DFT results

Crystal	Symmetry	System	measured	Functional	Remark	Theoretical band gap [eV]
Ga2Al2B3As7	#160	(0001)-plane biaxial strain: +3%	-	HSE06	-	0.76
Sc2VAsO8	#38	(001)-plane biaxial strain: +0.75%	-	HSE06	-	4.94
PdAuIn4 intermetallic	#123	-	-	HSE06	-	0.00
Hf2Rh2GaAl intermetallic	#187	-	-	HSE06	-	0.00
calcium chromium oxide CaCr7O12	#204	-	-	HSE06	-	0.00
nickel tantalum chloride NiTa2Cl12	#2	-3.6% [100] uniaxial strain, lateral dimensions fixed	-	HSE06	-	3.55
strontium calcium oxide SrCaO2	#166	under biaxial strain of +2% in the (0001) plane, other dimensions fixed	-	HSE06	-	4.91
lutetium orthoniobate (LuNbO4)	#13	-	-	B3LYP	-	5.25
molybdenum manganese arsenide MoMnAs	#215	-	-	PBEsol+DMFT	-	0.00
HfZr2S5Te	#1	P1 configuration, 56% heteroatomic pairs	-	B1WC	-	1.46
monoclinic ferrocene (C10H10Fe)	-	1 GPa	-	GW (G0W0 from HSE06)	-	5.41
AuAg2Sn4	C2/m	-3% biaxial strain in the (001) plane	-	HSE12s	-	0.00
gold cadmium aluminum telluride AuCd2AlTe4	#121	same cell size and shape as AgCd2AlTe4	-	r2SCAN	-	0.84
chalcopyrite copper aluminum telluride	-	-2.25% [001] uniaxial strain, lateral dimensions fixed	unstrained CuAlTe2 (I-42d): band gap 2.06 eV	B3LYP	-	2.64
paramontroseite vanadium(IV) oxide	#62	+2% [001] uniaxial strain, lateral dimensions fixed	unstrained VO2 (monoclinic M1, P21/c): band gap 0.7 eV (approximate, insulating phase below 68 C)	HSE06	doubtful	0.86
PdSn intermetallic	#11	-	PdSn (B31, Pnma): band gap 0 eV (a metal, no gap)	HSE06	-	0.00